Q: What does MS2 give for the (100) facet of sodium aluminum germanide NaAlGe (P4/nmm) (12.4 Å thick film)?
A: The density of states within about 0.2 eV of the Fermi level is 0.065 states/eV per atom.

Q: What does PBEsol give for the (11-20) surface of ScTlS2 (P63/mmc) (7.5 Å film)?
A: The electron affinity is 3.1 eV.

Q: What does r2SCAN+rVV10 give for a 2D sheet of Pt₃SeS₅ (R3) (number of layers: 1) (remark: doubtful)?
A: The electron affinity is 4.7 eV.

Q: What does PBEsol give for the CsCl-type FeCo (110) surface (11.9 Å thick film)?
A: The mean distance to the nearest neighbour is 2.390 Å, the distance between the film's outermost nuclei is 9.957 Å and the shortest distance between two atoms is 2.324 Å.

Task: estimate the r2SCAN+D3(BJ) result for Hf₂ZrS₄Se₂ (Cm) (remark: doubtful).
Answer: mean electron mass 0.62 m_e

Task: estimate the r²SCAN result for the KAgSb₂S₄ (100) surface (C2) (6.8 Å thick film).
Answer: ionization energy 5.0 eV

Q: What does PBEsol give for the barium niobium tin oxide Ba₂NbSnO₆ (P4/mmm) (remark: doubtful)?
A: The density of states within about 0.4 eV of the Fermi level is 0.202 states/eV per atom.

Task: estimate the BLYP result for the Pd-Sn compound PdSn₄ (Ccce).
Answer: volume 28 Å³/atom
Measurements on it find a volume of 23.55 Å³/atom (diffraction).

Q: What does PBEsol give for the (112̄0) facet of Au-Cu-Sn compound AuCuSn₂ (P6̄m2) (8.5 Å thick film)?
A: The density of states within about 0.2 eV of the Fermi level is 0.376 states/eV per atom.

Task: estimate the PBE result for Ti substituting for Nb in C15 NbCo2 (Fd-3m) (1 in 8).
Answer: lattice constant a 6.722 Å, mean distance from the doped site to its 16 nearest neighbours 2.809 Å and change in volume per atom -0.378 %

Q: What does PBE give for a neutral O vacancy (site 5 of 8) in HfZr2TiO8 (Pm) (24-atom cell)?
A: The mean outward shift of the defect site's first shell of neighbours is -0.021 Å and the largest shift of a host atom is 0.278 Å.

Q: What does PBE give for the (010) facet of ytterbium bismuth antimonide YbBiSb (Amm2) (9.1 Å thick film)?
A: The work function is 3.7 eV.

Task: estimate the LDA result for the ordered Sc₀.₈Al₀.₂N (110) surface (I4/mmm) (6.7 Å thick film) (remark: doubtful: it includes the strain energy of another functional's geometry).
Answer: surface energy 1.5 J/m2

Q: What does PBEsol give for TaNbCN (R3̄m)?
A: The volume is 11 Å³/atom.

Q: What does LDA give for the silicon dioxide (010) surface (Pna2₁) (10.7 Å thick film) (remark: doubtful: it includes the strain energy of another functional's geometry)?
A: The surface energy is 2.1 J/m2.
In experiments on SiO2 (amorphous), the mean surface energy is 0.27 J/m² (surface enthalpy).

Task: estimate the HSE06@PBE result for the (10-10) surface of Ga5AlN6 (P31m) (14.3 Å film).
Answer: calculated band gap 3.3 eV

Task: estimate the LDA result for a neutral Pt-on-Ge antisite (Pt_Ge) in ordered TiPtSi₀.₅Ge₀.₅ (P4̄m2) (periodic cell with 24 atoms).
Answer: mean outward shift of the defect site's first shell of neighbours 0.110 Å and largest shift of a host atom 0.113 Å

Q: What does LDA give for the rock-salt barium monoxide (001) surface (Fm3̄m) (5.5 Å thick film) (remark: doubtful: it includes the strain energy of another functional's geometry)?
A: The surface energy is 0.4 J/m2.

Task: estimate the PBE result for the (112̄0) facet of calcium gallium phosphide CaGa₂P₂ (P6₃/mmc) (3.9 Å thick film).
Answer: electron affinity 3.2 eV

Q: What does PBEsol give for a neutral Si-on-Co antisite in B20 CoSi (P213) (32-atom cell)?
A: The mean outward shift of the defect site's first shell of neighbours is 0.023 Å and the largest shift of a host atom is 0.142 Å.

Task: estimate the PET-OMat-S (machine-learned potential) result for the hafnium niobium carbide Hf₃NbC₄ (R3̄m) (remark: without LO-TO splitting).
Answer: top optical phonon 686 cm-1

Task: estimate the PBEsol result for the D0a NbNi₃ (100) surface (4.2 Å thick film).
Answer: density of states within about 0.2 eV of the Fermi level 0.931 states/eV per atom

Q: What does HSE06@PBE give for the rutile-type zinc difluoride (001) surface (4.8 Å thick film)?
A: The electron affinity is 3.7 eV.

Q: What does PBEsol give for Li4SrN2 (I41/amd)?
A: The mean electron mass is 0.27 m_e.